Simulation summary

zinc-blende AlP, +0.75% uniaxial strain along [001] by HSE06 -> calculated minimum direct band gap 4.300 eV [measured: unstrained AlP (zincblende, F-43m): smallest direct gap = 3.62 eV (300 K, excitonic gap, photoluminescence)]
ordered PbS0.75Se0.25 [R-3m] by PBEsol -> calculated minimum direct band gap 0.182 eV
GeBiSbTe4 [R3m] by r2SCAN -> calculated minimum direct band gap 0.290 eV [measured: GeBiSbTe4 (trigonal, R-3m): band gap = 0.2 eV]
tetragonal TiPbO3, +2% biaxial strain in the (110) plane by r2SCAN0 (remark: doubtful: the step to a band edge, which was taken from another method's bands, may not hold here) -> calculated minimum direct band gap 4.826 eV
Rb2LiLuCl6 [R-3m], on the lattice of Cs2LiLuCl6 by r2SCAN+rVV10 -> calculated minimum direct band gap 5.790 eV
ScKBr4 [Cmmm], +4.5% shear strain between [001] and [100] by PBE0 -> calculated minimum direct band gap 4.519 eV
BaSrTi2O6 [P4mm], -1.2% uniaxial strain along [100] by RPBE -> calculated minimum direct band gap 2.476 eV [measured: BaSrTi2O6 (alloy, Pm-3m): smallest direct gap = 3.96 eV (film, optical transmittance)]
GeC [P63mc], on the lattice of SiC by PBEsol -> calculated minimum direct band gap 3.810 eV
Ta2LiAgO6 [R3] by MS2 -> calculated minimum direct band gap 2.510 eV
Al2GaInSe6 [Cm], +2.4% biaxial strain in the (001) plane by GLLB-SC -> calculated minimum direct band gap 2.498 eV
Bi2S2Te [I41md] by GLLB-SC -> calculated minimum direct band gap 2.697 eV
β-In2CdSe4 [I-4] by PBEsol -> calculated minimum direct band gap 0.851 eV [measured: smallest direct gap = 1.49 eV (β, absorption edge)]
Al3ScO6 [Cm], +2.4% biaxial strain in the (100) plane by r2SCAN -> calculated minimum direct band gap 4.870 eV
PtSnS2Se2 [P3m1] by HSE06@PBE -> calculated minimum direct band gap 1.653 eV
MoInCsS4 [F-43m] by vdW-DF-cx -> calculated minimum direct band gap 1.304 eV
TaGaBa2O6 [P4/mmm], +2.4% biaxial strain in the (100) plane by HSE06@PBE -> calculated minimum direct band gap 3.645 eV